Computed values

In the lab, bulk GaSe (ε, P-6m2) shows a smallest direct gap of 2.13 eV (single crystal, 4.2 K, magneto-optical absorption).
Task: estimate the PBE0@PBE result for a nanosheet of epsilon-gallium(II) selenide (3 layers).
Answer: calculated E_g (direct) 2.589 eV

In experiments on bulk SiO2 (quartz, P3121), the band gap is 9.0 eV (approximate).
Task: estimate the HSE06@PBE result for an α-quartz silicon dioxide(0001) slab [P3₁21] (5.5 Å film).
Answer: calculated VBM–CBM gap 5.31 eV

Measurements on LiNbO3 (rhombohedral, R3c) find a formation enthalpy of -1342 kJ/mol (powder, 298 K, oxide melt solution calorimetry with thermochemical cycle).
Task: estimate the MACE-MPA-0 (machine-learned potential) result for paraelectric LN.
Answer: formation energy from the elements -2.61 eV/atom

Q: What does PET-OMat-S (machine-learned potential) give for the (0001) face of hexagonal Ag₃As (silver arsenide) [P6₃/mmc] (7.2 Å film)?
A: The specific surface energy is 0.56 J/m².

Q: What does PBE give for a hexagonal NaMo₃Se₃(0001) slab [P6₃/m] (9.0 Å film)?
A: The ionization energy is 4.47 eV.

Task: estimate the r2SCAN result for the Mo_{Ti} defect in trigonal HfTi₂N₃ [P3̄m1] (12.5% Mo).
Answer: average DOS within approximately ±0.4 eV of the Fermi level 0.368 states/eV per atom

Q: What does r2SCAN give for the B_{C} defect in rhombohedral TiTaCN [R3m] (1 in 7)?
A: The lattice constant a is 3.088 angstrom, the c is 15.21 angstrom, the mean distance between the dopant and its 6 nearest neighbours is 2.178 angstrom and the relative change in volume per atom is 0.635 %.

When InSb (F-43m) is measured, the ionisation energy is 4.8 eV (photoemission threshold).
Task: estimate the WC result for the (10-10) surface of wurtzite InSb [P63mc] (16.2 Å film).
Answer: ionization energy 4.54 eV

Q: What does SevenNet-l3i5 (machine-learned potential) give for cubic SrCa₃ [Pm3̄m]?
A: The mean atomic volume is 45.4 Å^3/atom.

Q: What does PBEsol give for the V_{Ta}⁰ defect in monoclinic Hf₂TaNbC₄ [P2/m] (32-atom cell)?
A: The average outward movement of the atoms coordinating the defect site is 0.075 angstrom and the largest atomic shift in the host crystal is 0.089 angstrom.

Task: estimate the r2SCAN+D3(BJ) result for monoclinic MgCd₄STe₄ [Cm].
Answer: calculated E_g (direct) 1.353 eV

Q: What does PBE give for the Mg_{Zn}⁰ defect in rhombohedral MgZnSe₂ [R3m] (28-atom cell)?
A: The calculated widest DOS gap near the Fermi level E_F is 1.887 eV and the calculated energy gap between occupied and unoccupied states is 1.887 eV.

Q: What does PBEsol give for the V_{K}⁰ defect in tetragonal K₂AlF₅ (potassium pentafluoroaluminate) [P4/mmm] (32-atom cell)?
A: The average outward movement of the atoms coordinating the defect site is 0.090 angstrom and the largest atomic shift in the host crystal is 0.228 angstrom.

Task: estimate the PBEsol result for a rhombohedral Pb₂SSe(112̄0) slab [R3̄m] (6.4 Å film).
Answer: specific surface energy 0.61 J/m²

Task: estimate the PBE0 result for rhombohedral In₃GaSbP₃ [R3m].
Answer: calculated VBM–CBM gap 1.53 eV

Q: What does LDA give for a cubic MnZn(1 1 0) slab [Pm3̄m] (10.4 Å film) (remark: doubtful: it includes the strain energy of another functional's geometry)?
A: The specific surface energy is 2.19 J/m².

Task: estimate the rev-vdW-DF2 result for Sb2S3 [C2/m].
Answer: CBM effective mass 0.24 m_e

Task: estimate the LDA result for an orthorhombic SnSiO₄(0 1 0) slab [Cmmm] (6.4 Å film).
Answer: calculated VBM–CBM gap 1.73 eV

Q: What does LDA give for the Oᵢ⁰ defect in zincblende zinc(II) oxide (32-atom cell, O-rich) (remark: doubtful: it includes the strain energy of another functional's geometry)?
A: The ΔE_f is 1.36 eV.

Task: estimate the PBE result for the V_{N}⁰ defect (next to 3 Hf and 3 Zr) in trigonal HfZr₂N₃ [P3̄m1] (24-atom cell, from the pure elements) (remark: doubtful: it includes the strain energy of another functional's geometry).
Answer: ΔE_f 3.38 eV

Q: What does PBE+D3(BJ) give for trigonal Sn₃GeS₄Se₄ [P3m1]?
A: The single-crystal elastic constant C33 is 31.86 GPa, the single-crystal elastic constant C44 is 10.50 GPa and the ν (Hill average) is 0.252.

Q: What does optB88-vdW give for the Sn_{In} defect in trigonal In₂GaTe₃ [P3̄m1] (25% Sn)?
A: The average DOS within approximately ±0.4 eV of the Fermi level is 0.423 states/eV per atom.

Q: What does LDA give for rhombohedral TlGaGe₂Te₂ [R3m] (remark: without LO-TO splitting)?
A: The highest optical phonon frequency at Γ is 274 cm^-1.

Task: estimate the PBE result for AlBN2 [P3m1].
Answer: calculated VBM–CBM gap 3.99 eV